DFT results

Task: estimate the DFT-PBEsol result for ordered Ga<sub>0.2</sub>Al<sub>0.8</sub>P [Imm2, #44] (external pressure of 0.5 GPa).
Answer: lowest zone-center optical phonon frequency (negative if imaginary) 88.22 cm-1, mean clamped-ion dielectric constant 8.741 and polarization-averaged long-wavelength refractive index 2.957

Q: What does MACE-MPA-0 (machine-learned potential) give for InGaNAs [P3m1, #156] (-0.5% biaxial strain parallel to (11-20))?
A: The cell volume per atom is 19.4 Å³ per atom.

Q: What does rigid-ion Morse (force field) give for BaCaTi<sub>2</sub>O<sub>6</sub> [Imm2, #44] (remark: doubtful; without LO-TO splitting)?
A: The highest phonon wavenumber at q = 0 (without LO–TO splitting) is 847 cm-1.

Q: What does DFT-PBEsol give for ordered Cd<sub>0.25</sub>Zn<sub>0.75</sub>S [Pm, #6] (-1.6% biaxial strain parallel to (100))?
A: The longest Zn bond length in the first coordination shell is 2.337 angstrom and the out-of-plane strain normal to (100) is 1.142 %.

Task: estimate the DFT-HSE06 result for AlB<sub>2</sub>N<sub>3</sub> [P6<sub>3</sub>/mmc, #194].
Answer: calculated minimum direct band gap 3.651 eV

Q: What does LAK give for α-tin selenide [Pnma, #62] (+1% strain applied along the [100] axis) (remark: doubtful: the k-points may have missed a band edge, or a crossing of bands)?
A: The conduction-band effective mass is 0.23 mₑ.

Q: What does DFT-PBE give for MnCoP [P-62m, #189] (+1.2% biaxial strain parallel to (0001))?
A: The net magnetization is 1.02 μ_B/atom.
Measurements on unstrained MnCoP (Pnma) find a saturation moment per atom of 1.01 μB (powder, magnetization).

Q: What does DFT (LDA) give for w-BN [P63mc]?
A: The shear modulus (VRH average) is 405.3 GPa and the isotropic Young's modulus in the Voigt–Reuss–Hill (VRH) scheme is 905.4 GPa.
In experiments on BN (cubic, F-43m), the shear modulus is 409 GPa (isotropic average). In experiments on BN (hexagonal, P63/mmc), the Young's modulus is 85.495 GPa (ceramic, 298 K, hot-pressed, parallel to pressing).

Q: What does DFT-PBEsol give for β-dichromium nitride (+1.5% biaxial strain parallel to (0001))?
A: The length of lattice vector a is 4.789 angstrom, the unit cell dimension c is 4.289 angstrom, the density is 6.902 g/cm3, the mean nearest-neighbor separation is 1.909 angstrom, the minimum first-shell distance around N is 1.904 angstrom and the longest N bond length in the first coordination shell is 1.928 angstrom.
Experimentally, unstrained Cr2N (hexagonal, P-31m) has a density of 6.51 g/cm³ (theoretical density). Experimentally, unstrained Cr2N (ε, hexagonal, P-31m) has a = 4.8, c = 4.47 Å.

Task: estimate the DFT-PBEsol result for rutile-type cobalt(II) fluoride.
Answer: elastic stiffness constant C<sub>44</sub> 37.39 GPa, largest single-site spin moment (m<sub>max</sub>) 2.682 μ_B and Poisson's ratio (Hill) 0.360
Experimentally, it has an ordered moment of 2.57 μB (rutile, powder, for Co, neutron diffraction) and a Poisson's ratio of 0.347 (rutile, 298 K, Hill average from single-crystal elastic constants, ultrasonic pulse).

Task: estimate the optB88-vdW result for Ta<sub>4</sub>PI [P4mm, #99].
Answer: calculated energy gap 0.00 eV

Task: estimate the DFT-PBEsol result for GaAlNSb [R3m, #160].
Answer: density 5.583 g/cm3, mean nearest-neighbor separation 2.277 angstrom, length of lattice vector a 3.131 angstrom, unit cell dimension c 48.87 angstrom and average N-site bond length (4 nearest neighbors) 1.922 angstrom

Q: What does DFT-PBE give for BiVN<sub>2</sub>F<sub>2</sub> [Cmmm, #65] (shear strain of +4.5% between the [001] and [100] directions)?
A: The mean nearest-neighbor separation is 1.996 angstrom, the minimum first-shell distance around F is 2.112 angstrom and the longest F bond length in the first coordination shell is 2.112 angstrom.

Q: What does DFT (LDA) give for ordered In<sub>0.75</sub>Al<sub>0.25</sub>P [Pmmm, #47]?
A: The average DOS within approximately ±0.2 eV of the Fermi level is 0.333 states/eV per atom.

Task: estimate the DFT-PBEsol result for Mg2Cu [P6222].
Answer: density 3.520 g/cm3, mean nearest-neighbor separation 2.673 angstrom, length of lattice vector a 5.218 angstrom, unit cell dimension c 13.46 angstrom and average Cu-site bond length (10 nearest neighbors) 2.686 angstrom

Task: estimate the DFT (LDA) result for ScGe2SbSe5 [P3m1].
Answer: calculated minimum direct band gap 0.633 eV